First-principles data

At the HSE06@PBE level, Ge2SSe in Amm2, No. 38 shows a calculated band-gap energy of 0.9 eV. In the lab, Ge2SSe (alloy, Pnma) shows a band gap of 1.28 eV (optical absorption).

At the HSE06@PBE level, SnWO5 (tin tungsten oxide) in Pm, No. 6 shows a calculated band-gap energy of 2.3 eV.

At the DFT (PBEsol) level, C3Hf8N3 in C2/m, No. 12 (C2/m-type order, 67% pairs of dissimilar atoms) shows a calculated band-gap energy of 0.0 eV.

At the hybrid DFT (HSE06) level, Cl3Li2N3NaSc3 in Cm, No. 8 ((010) plane strained biaxially by -1.2%) shows a calculated band-gap energy of 4.8 eV.

According to DFT (PBE), CSi9 in I-4m2 has a calculated band-gap energy of 0.0 eV.

At the DFT (r2SCAN) level, O8SiZr3 in Immm, No. 71 (with the lattice vectors of Sn3SiO8) shows a calculated band-gap energy of 3.1 eV.

According to DFT (PBEsol), a sheet of WMoSe4 (tungsten molybdenum selenide) has a calculated band-gap energy of 1.5 eV.

According to hybrid DFT (HSE06), AlAsGaSb in P3m1, No. 156 ((0001) plane strained biaxially by -1%) has a calculated band-gap energy of 1.2 eV.

At the HSE06@PBE level, Sb2Se3 in Pnma, No. 62 shows a calculated band-gap energy of 1.2 eV. In the lab, it shows a band gap of 1.2 eV (orthorhombic).

According to DFT (PBE), GeHf2O8Si in I-4, No. 82 ((110) plane strained biaxially by +2.4%) has a calculated band-gap energy of 4.3 eV.

At the r²SCAN+rVV10 level, 2H-MoTe2 ((0001) plane strained biaxially by +2%) shows a calculated band-gap energy of 0.7 eV. Measurements on unstrained MoTe2 (2H, P63/mmc) find a band gap of 1.0 eV.

According to AM05, MoRuPt4Si6 (molybdenum ruthenium platinum silicide) in Pm, No. 6 ([010]–[001] shear strain: +2.25%) has a calculated band-gap energy of 0.0 eV.